Calculated properties

[r2SCAN] CsSc3Te4 (space group P-3m1): calculated band gap = 0.0 eV
[r2SCAN] CaSi2B2O8(100) slab (space group P-1): surface energy per unit area = 0.7 J/m²
[HSE06] MgNb2O4 (space group Pbcn): calculated minimum vertical gap between the valence and conduction bands = 2.36 eV, calculated E_gap with SO coupling = 2.22 eV
[DD-r2SCANH with spin-orbit coupling] LiCu3HfTe4 (space group P-43m): offset of the lowest direct gap above the band gap computed with DD-r²SCANH = 0.26 eV
[r2SCAN] Mo2N (dimolybdenum nitride) (space group Cmcm): ΔE_f = -0.3 eV per atom [experiment: Mo2N (phase not stated): formation enthalpy = -19.5 kcal/mol, or -0.282 eV/atom (298.15 K, combustion calorimetry)]
[r2SCAN] NiPt2Si3 (space group Pnma): ΔE_f = -0.6 eV per atom
[r2SCAN+rVV10] Na3W10Si16 (space group I4/mmm): cell volume per atom = 15 Å³/atom
[r2SCAN] Sr2CeZrO6 (space group R3): incompressibility = 111 GPa
[r2SCAN] Co15IrPt56 (space group P-31m): shear modulus μ = 97 GPa, E-modulus = 258 GPa
[r2SCAN+rVV10] ZnGeTe2(11-21) slab (space group P3m1): surface energy per unit area = 0.5 J/m²
[r2SCAN] VNiPt(011) slab (space group Ama2): surface energy per unit area = 2.4 J/m²
[r2SCAN] Ba2SmSbO6 (space group Fm-3m): cell volume per atom = 16 Å³/atom [experiment: volume = 15.37 Å³/atom (diffraction)]
[HSE06] thortveitite-type lutetium pyrosilicate: calculated band gap = 6.5 eV [experiment: optical gap = 7.15 eV (10 K, exciton peak in synchrotron VUV luminescence excitation)]
[r2SCAN] SrCdHf2O6 (space group P42/nmc): incompressibility = 184 GPa
[r2SCAN] HfV2C2(01-15) slab (space group R-3m): work function Φ = 4.1 eV
[r2SCAN] LaYPd5Si2 (space group P4/mmm), (001) surface: surface energy per unit area = 1.5 J/m²